SnSSe [P-3m1, No. 164]
functional: GGA-PBEsol
density of electronic states g(E) within roughly 0.2 eV on either side of the Fermi level: 0.439 states/eV per atom

InTe (indium monotelluride) [P6_3/mmc, No. 194]
functional: PBE+D3(BJ)
remark: without LO-TO splitting
highest optical phonon frequency at Γ: 202 cm-1

GaNbS4 [R-3m, No. 166]
functional: GGA-PBE
density of electronic states g(E) within roughly 0.2 eV on either side of the Fermi level: 0.394 states/eV per atom

GeSi3O8 [Cmmm, No. 65], under biaxial strain of +1% in the (001) plane
functional: rigid-ion Morse (force field)
atomic volume: 8.7 Å³/atom

SnPb8Si [Cm]
functional: GGA-PBEsol
average nearest-neighbor distance at the 4-coordinate Pb site: 2.941 Å

wurtzite GaP [P63mc]
functional: GGA-PBEsol
harmonic mean of the directional hole effective masses: 0.258 m₀
observed: GaP (zincblende, F-43m): hole mass 0.5 m_e (300 K)

Zn2SeTe [P3m1, No. 156]
functional: PBE+D3(BJ)
elastic stiffness constant C33: 87.23 GPa
elastic stiffness constant C44: 9.78 GPa
isotropic Poisson ratio (VRH): 0.391
polycrystalline longitudinal elastic wave velocity vl: 3.490 km/s
polycrystalline transverse sound velocity: 1.474 km/s
elastic-constant Debye temperature TD: 167.2 K

CaSrHf2O6 [Pmm2, No. 25], lattice parameters set to CaSrTi2O6 values
functional: r²SCAN
electron effective mass m*: 0.60 m₀

HfZrMo2N4 [P-6m2, No. 187]
functional: GGA-PBE
density of electronic states g(E) within roughly 0.4 eV on either side of the Fermi level: 0.292 states/eV per atom

corundum vanadium sesquioxide [R-3c, No. 167], +1.5% [11-20]/[1-100] shear strain
functional: GGA-PBE
total magnetic moment per atom: 0.45 μB per atom

NiCo2B [Pnma], +2.25% biaxial strain in the (001) plane, other dimensions held
functional: optB88-vdW
density of electronic states g(E) within roughly 0.4 eV on either side of the Fermi level: 1.064 states/eV per atom
spin polarization near the Fermi level: -52.42 %
maximum spin magnetic moment on a single atom: 1.137 μB

VPb3 [Pm-3n, No. 223]
functional: r²SCAN
total magnetic moment per atom: 0.82 μB per atom

Ga2TeSe [R-3m, No. 166], under biaxial strain of -1% in the (11-20) plane
functional: PET-OMat-S (machine-learned potential)
atomic volume: 23.5 Å³/atom

YTaO4 (yttrium tantalate) [Cmmm, No. 65]
functional: WC
atomic volume: 13.1 Å³/atom
observed: YTaO4 (P2/c): volume 12.21 Å³/atom (diffraction)

Ga2NP [R3m], -1.6% uniaxial strain along [0001]
functional: GGA-PBEsol
lattice parameter a: 3.523 Å
cell length c: 17.20 Å
mass density: 4.969 g cm⁻³
mean NN distance: 2.056 Å
min. N–1NN distance: 1.940 Å
distance from N to its farthest first-shell neighbor: 2.101 Å

NbO2 [I41/amd], -1% biaxial strain in the (001) plane
functional: GGA-PBE
atomic volume: 11.8 Å³/atom
observed: unstrained NbO2 (I41/a): volume 11.71 Å³/atom (diffraction)

TaNbP2 [Imm2], -0.5% uniaxial strain along [010]
functional: MACE-MPA-0 (machine-learned potential)
strain-induced change in total energy: 0.372 meV per atom
uniaxial stress (tension positive): -1.544 GPa

In8Te3Se3S2 [P3m1], -2.4% uniaxial strain along [1-100]
functional: PET-OMat-S+D3(BJ) (machine-learned potential)
strain-induced change in total energy: 2.682 meV per atom
uniaxial stress (tension positive): -1.168 GPa

polydymite (trinickel tetrasulfide), under biaxial strain of -2.4% in the (001) plane
functional: RPBE
calculated electronic band gap: 0.00 eV

BiRuAl2O6 [R3]
functional: GGA-PBE
remark: doubtful: it includes the strain energy of another functional's geometry
formation energy from the elements: -1.83 eV/atom

B2 IrAl
functional: GGA-PBE
average vF: 4.759 10⁵ m/s

GeInSbTe4, sheet, lattice parameters set to GeBiSbTe4 values
functional: HSE
calculated electronic band gap: 0.79 eV

WCo7 [P4/mmm, No. 123]
functional: DFT-LDA
remark: doubtful: it includes the strain energy of another functional's geometry
formation energy from the elements: -0.02 eV/atom

Ba2SrCaTi4O12 [I4/mmm, No. 139], under biaxial strain of -3% in the (110) plane
functional: DFT-LDA
calculated electronic band gap: 1.70 eV